Calculated properties

Pd4Ag3 intermetallic (Immm, no. 71) / revTPSS / magnetization M: 0.0 Bohr magnetons per atom
MgSb2Te4 (R-3m, no. 166) / hybrid DFT (HSE06) / magnetization M: 0.0 Bohr magnetons per atom
Hg3SbI3 (Pm, no. 6) / r2SCAN+rVV10 / magnetization M: 0.0 Bohr magnetons per atom
MnSnF6 (manganese tin fluoride) (R-3, no. 148) / DFT (r2SCAN) / magnetization M: 0.0 Bohr magnetons per atom
NaMo6Se8 (R-3) / DFT (r2SCAN) / magnetization M: 0.0 Bohr magnetons per atom
Mg3ZnTe4 (P-43m) / DFT (r2SCAN) / magnetization M: 0.0 Bohr magnetons per atom
SiTeS (P2_1/c, no. 14) / r2SCANh / magnetization M: 0.0 Bohr magnetons per atom
SmMnSi2 (samarium manganese silicide) (Cmcm, no. 63) / DFT (r2SCAN) (remark: 4f moments left out) / magnetization M: 0.0 Bohr magnetons per atom [observed: net moment 0.475 μB/atom (extrapolated to infinite field, at 4.2 K, by magnetic measurements, on a polycrystal)]
CuCd2GaTe4 (copper cadmium gallium telluride) (I-42m, no. 121) / r2SCAN+rVV10 / magnetization M: 0.0 Bohr magnetons per atom
rhombohedral arsenic / r2SCAN+D4 / magnetization M: 0.0 Bohr magnetons per atom
CaMoN2 (calcium molybdenum nitride) (P6_3/mmc, no. 194) / DFT (r2SCAN) / magnetization M: 0.0 Bohr magnetons per atom
CeRuC2 (cerium ruthenium carbide) (Cmcm, no. 63) / DFT (r2SCAN) / magnetization M: 0.0 Bohr magnetons per atom
MgCu4Sn-type YMgNi4 / DFT (r2SCAN) / magnetization M: 0.1 Bohr magnetons per atom
lithium gallium diselenide (I-42d, no. 122) / DFT (r2SCAN) / magnetization M: 0.0 Bohr magnetons per atom
potassium tetrafluoromanganate(III) (P4/mmm, no. 123) / hybrid DFT (HSE06) / magnetization M: 0.0 Bohr magnetons per atom
Sc2Sn5 intermetallic (Pmmn, no. 59) / DFT-PBEsol / magnetization M: 0.0 Bohr magnetons per atom